1. AgPdAl2 [No. 225]: PET-OMAD-S (machine-learned potential) atomic volume 14.9 Å^3/atom
2. fcc Rh, at 9 GPa: PBEsol atomic volume 13.2 Å^3/atom [measured: Rh (Fm-3m) at ambient pressure: volume = 13.75 Å³/atom (diffraction)]
3. TiWAs2 [No. 44], -0.5% biaxial strain in the (010) plane: PBEsol atomic volume 16.0 Å^3/atom
4. B1 AlN: r²SCAN atomic volume 8.2 Å^3/atom [measured: AlN (P63mc): volume = 10.43 Å³/atom (diffraction)]
5. Ni2Co3Al5 [P-6m2]: PET-OMat-S (machine-learned potential) atomic volume 13.3 Å^3/atom
6. Ga2O3 [No. 164]: MACE-MPA-0 (machine-learned potential) atomic volume 11.4 Å^3/atom [measured: Ga2O3 (C2/m): volume = 10.44 Å³/atom (273 K, diffraction)]
7. Ta2Si [No. 140], +0.5% biaxial strain in the (001) plane: PBEsol atomic volume 16.0 Å^3/atom
8. wurtzite AlAs [No. 186]: rSCAN atomic volume 22.9 Å^3/atom [measured: AlAs (F-43m): volume = 22.67 Å³/atom (diffraction)]
9. Na2Li3F5 [I4/mmm], +1.5% biaxial strain in the (001) plane: PET-MAD-S 1.6 (machine-learned potential) atomic volume 10.2 Å^3/atom
10. ordered ZnSe0.5Te0.5 [No. 156]: Stillinger-Weber (force field) atomic volume 25.6 Å^3/atom
11. YAlO3 [No. 155]: PBE atomic volume 11.7 Å^3/atom [measured: YAlO3 (P63/mmc): volume = 12.34 Å³/atom (diffraction)]
12. Sn5SiGe6 [P3m1], +3% biaxial strain in the (11-20) plane: PBEsol atomic volume 28.4 Å^3/atom
13. GeSn2N4 [P21/m], +1% biaxial strain in the (001) plane: PET-OMat-S (machine-learned potential) atomic volume 15.8 Å^3/atom
14. half-Heusler MnPdSb [No. 216], spins ferromagnetic: PBE atomic volume 20.0 Å^3/atom [measured: MnPdSb (F-43m): volume = 20.16 Å³/atom (diffraction)]
15. AlGaAsP [No. 25]: GFN1-xTB (tight binding) atomic volume 22.2 Å^3/atom
16. TaNb2CN2 [C2/m], at 8 GPa: PBE atomic volume 10.7 Å^3/atom
17. CdCoF4 [No. 65]: PET-OMat-S (machine-learned potential) atomic volume 14.0 Å^3/atom
18. CrO3 [No. 40], +2% uniaxial strain along [100]: r²SCAN+D3(BJ) atomic volume 14.0 Å^3/atom [measured: unstrained CrO3 (Ama2): volume = 14.71 Å³/atom (diffraction)]
19. Ga6PAs2Sb3 [No. 6], +0.5% uniaxial strain along [010]: PET-OMat-S (machine-learned potential) atomic volume 26.4 Å^3/atom
20. CuAgCr2Ti2S8 [No. 44]: CHGNet 0.3.0 (machine-learned potential) atomic volume 18.5 Å^3/atom
21. MoSiC2 [P3m1], at 4 GPa: r²SCAN atomic volume 11.3 Å^3/atom
22. InS [No. 225]: PBE atomic volume 23.0 Å^3/atom [measured: InS (Pnnm): volume = 23.29 Å³/atom (diffraction)]
23. CoPdNi [No. 156], -1% biaxial strain in the (11-20) plane: SevenNet-0 (machine-learned potential) atomic volume 12.5 Å^3/atom
24. CrMoN2 [P-3m1], +0.5% biaxial strain in the (10-10) plane: MACE-MPA-0 (machine-learned potential) atomic volume 9.3 Å^3/atom